Calculated properties

- BaAg2GeS4 in I222, (010) slab, 10.3 Å thick film: PBEsol+D3(BJ) (remark: doubtful: it includes the strain energy of another functional's geometry) surface energy 0.7 J/m2
- Ac2SiBr2 in P-3m1, sheet, 1 layer: r2SCAN+D3(BJ) ΔH_f -1.7 eV/atom
- intermetallic Ti2TaFe in I4/mmm: PBEsol+DMFT calculated band gap E_g 0.0 eV
- trirutile ZnTa2O6, (100) slab, 9.5 Å thick film: DFT-HSE06 calculated band gap E_g 5.0 eV [experiment: bulk ZnTa2O6 (Pbcn): band gap = 4.36 eV]
- Sc4AsSb3 in Cmmm, neutral Sb-on-As antisite, 32-atom cell, from the pure elements: DFT-PBEsol energy of formation 0.7 eV
- niobium germanide NbGe2 in P3212, Mn incorporated on the Nb sublattice (MnNb), site fraction 1/9: DFT-HSE06 electronic density of states near the Fermi level (within about 0.4 eV) 0.282 states/eV per atom, spin polarization P close to the Fermi level 5.01 %, max. atomic spin moment m_s 3.907 Bohr magnetons
- intermetallic VAu5 in P2/m: DFT-r2SCAN a 4.153 Å, b-axis lattice constant 4.067 Å, c-axis length 6.470 Å, ρ 16.62 g/cm^3, ⟨d_NN⟩ 2.850 Å, mean interatomic distance between vanadium and its 12 nearest neighbouring atoms 2.879 Å
- full-Heusler ZrNi2Ga: r2SCAN+SOC average volume per atom 14 Å^3/atom [experiment: volume = 14.21 Å³/atom (diffraction)]
- SnGe4S2Te3 in R3m, (11-20) slab, 4.1 Å thick film: SOGGA valence band maximum below the vacuum level 4.8 eV
- HgGaTeI, Zn substituting for Ga in a sheet, 1 in 9: DFT-HSE06 (remark: doubtful) electron affinity χ 5.1 eV
- Ge3AsP2 in C2/m, sheet, 1 layer: r2SCAN+D3(BJ) cleavage energy E_cl 0.3 J/m2
- W2Co3Cu3 in R32: DFT-r2SCAN electronic density of states near the Fermi level (within about 0.4 eV) 0.609 states/eV per atom
- manganese cobalt germanide MnCoGe in P63/mmc, (10-10) slab, 7.0 Å thick film: HISS (remark: doubtful: it includes the strain energy of another functional's geometry) surface energy 1.2 J/m2
- Na2TeF6 in P312: DFT-r2SCAN average volume per atom 15 Å^3/atom
- Hf6GaBi2 in P-62m, (10-10) surface, 6.6 Å film: r2SCAN+SOC E_vac − E_F 3.9 eV
- tantalum niobium carbide Ta4NbC4 in I4/m: DFT-PBEsol (remark: without LO-TO splitting) highest optical phonon frequency at Γ 726 cm⁻¹
- VMo2NbSe8 in P-6m2, As substituting for Se (site 4 of 4), 1 in 24: rVV10 (remark: doubtful) ΔE_sub 1.5 eV
- vanadium gold carbide V4AuC3 in P63/mmc, Ni incorporated on the Au sublattice (Ni_{Au}), Ni doping level: 12.5%: DFT-PBEsol electronic density of states near the Fermi level (within about 0.4 eV) 0.567 states/eV per atom
- intermetallic MnFe3 in I4/mmm, (100) slab, 6.9 Å thick film: DFT-r2SCAN net magnetization 3.0 μB per atom
- scheelite-type SrMoO4 in I41/a, Cd incorporated on the Mo sublattice (CdMo), site fraction 1/4: DFT-PBEsol (remark: doubtful: it relaxed to a cell whose proportions differ from the given one's by over 8%) calculated largest E_g near the Fermi energy 2.164 eV, calculated gap between the highest occupied and lowest unoccupied levels 0.454 eV
- Cd3Zn2SeTe4 in Imm2, (010) slab, 4.4 Å thick film: DFT-HSE06 valence band maximum below the vacuum level 5.8 eV
- intermetallic YCo3NiSn6 in Cm: MACE-MPA-0 (machine-learned potential) ΔH_f -0.3 eV/atom
- MgCdZnHgS4 in I-4: PET-OMAD-S (machine-learned potential) isotropic aggregate V_S 2.041 km/s, θ_D from the mean sound velocity 241.1 K
- Ga6N5Sb in Pm: DFT-PBEsol electronic density of states near the Fermi level (within about 0.4 eV) 0.125 states/eV per atom
- AuGaTe2 in I-42d: DFT-PBEsol bulk modulus 55 GPa
- Zr5Mo in P4/mmm, (110) surface, 9.3 Å film: DFT-r2SCAN calculated band gap E_g 0.0 eV
- scandium rhodium silicide ScRh3Si7 in R-3c, Al incorporated on the Si sublattice (AlSi) (9-fold site), site fraction 1/28: DFT-PBEsol electronic density of states near the Fermi level (within about 0.4 eV) 0.126 states/eV per atom
- Ti5Ir6Zn in C2/m, neutral Zn-on-Ti antisite (site 3 of 3), 24-atom cell, from the pure elements: rev-vdW-DF2 (remark: doubtful: it includes the strain energy of another functional's geometry) energy of formation 0.4 eV
- HfPtSe3Te in C2/m, isolated sheet, 1L: rev-vdW-DF2 electronic density of states near the Fermi level (within about 0.2 eV) 0.302 states/eV per atom
- TiAgAl2 in P4/mmm: DFT-r2SCAN electronic density of states near the Fermi level (within about 0.4 eV) 0.459 states/eV per atom
- SrB2C2 in P4/mbm: DFT-HSE06 (remark: doubtful: it includes the strain energy of another functional's geometry) ΔH_f -0.3 eV/atom
- hafnium tantalum silicide HfTaSi in P4/mbm: BEEF-vdW electronic density of states near the Fermi level (within about 0.4 eV) 0.515 states/eV per atom